When CdZn5Se6 in P-4m2 is calculated with revTPSS, the calculated smallest direct gap is 1.279 eV. In the lab, CdZn5Se6 (alloy, F-43m) shows a band gap of 2.43 eV (295 K, free-exciton photoluminescence). When Cs6OTe2 in P-3m1, no. 164 is calculated with hybrid DFT (HSE06), the calculated smallest direct gap is 2.657 eV. We ran DFT (r2SCAN) on intermetallic RuIn3 in P4_2/mnm, no. 136 ((110)-plane biaxial strain: -2.4%) and found that its calculated smallest direct gap is 0.512 eV. We ran hybrid DFT (HSE06) on RbTlO2 in R3m and found that its calculated smallest direct gap is 2.134 eV. When Cd4MgSeTe4 in Imm2, no. 44 (keeping the MgZn4SeTe4 lattice) is calculated with B3PW91, the calculated smallest direct gap is 2.490 eV. We ran DFT (PBEsol) on the cadmium zinc selenide Cd3ZnSe4 in P-4m2, no. 115 and found that its calculated smallest direct gap is 0.573 eV. We ran hybrid DFT (HSE06) on Ca2O7Sb2 in C2/m, no. 12 and found that its calculated smallest direct gap is 4.531 eV. We ran r2SCAN+D3(BJ) on BaCO3 in R32, no. 155 and found that its calculated smallest direct gap is 4.771 eV. When Pb3SeSn2Te4 in R3m, no. 160 is calculated with DFT (LDA), the calculated smallest direct gap is 0.210 eV. When the gold gallium sulfide AuGaS2 in I-42d, no. 122 is calculated with GW (G0W0@HSE06), the calculated smallest direct gap is 1.130 eV. When the silver aluminum oxide AgAlO2 in Pna2_1, no. 33 is calculated with DFT (LDA), the calculated smallest direct gap is 0.902 eV. When ceria (CeO2) in Fm-3m (+3% shear strain between [001] and [110]) is calculated with r2SCANh, the calculated smallest direct gap is 3.207 eV. Experimentally, unstrained CeO2 (fluorite, Fm-3m) has a smallest direct gap of 3.37 eV (powder, diffuse reflectance). When MgRb2STe2Zn in Cm, no. 8 (keeping the K2MgZnSTe2 lattice) is calculated with DSH+SOC, the calculated smallest direct gap is 3.775 eV. We ran B3PW91 on TaIrCuAl in F-43m and found that its calculated smallest direct gap is 2.066 eV. When Mg4STe3 in Amm2 is calculated with B1WC, the calculated smallest direct gap is 2.512 eV. We ran HSEsol on the aluminum nitride AlN in F-43m, no. 216 (uniaxially strained by -2% along [110]) and found that its calculated smallest direct gap is 5.635 eV, its energy relative to the unstrained cell is 4.527 meV/atom and its uniaxial stress, positive in tension is -7.164 GPa. When AlN (F-43m) is measured, the smallest direct gap is 5.93 eV (film, spectroscopic ellipsometry). We ran evGW0@r2SCAN on AsF4 in P1, no. 1 (at 4.5 GPa) and found that its calculated smallest direct gap is 8.939 eV. We ran GW (G0W0@r2SCAN) on GaIn4P2As3 in Imm2 and found that its calculated smallest direct gap is 0.802 eV. When AlCNSi in P3m1, no. 156 is calculated with evGW0@r2SCAN, the calculated smallest direct gap is 6.025 eV. When the barium strontium tin nitride BaSrSn2N4 in I-4, no. 82 (uniaxially strained by +0.5% along [110]) is calculated with TASK, the calculated smallest direct gap is 2.405 eV. When Mg2SeTe in P3m1, no. 156 is calculated with rMS-RPBEl, the calculated smallest direct gap is 2.340 eV. When the potassium silver selenide KAg3Se2 in P-3m1, no. 164 is calculated with r2SCAN50, the calculated smallest direct gap is 5.148 eV. When the magnesium zinc oxide MgZnO2 in C222, no. 21 is calculated with DFT (LDA), the calculated smallest direct gap is 1.814 eV. In the lab, MgZnO2 (alloy, P63mc) shows a band gap of 4.5 eV (film). We ran SCAN0 on Cd2S5SeZn4 in R3m, no. 160 and found that its calculated smallest direct gap is 3.286 eV.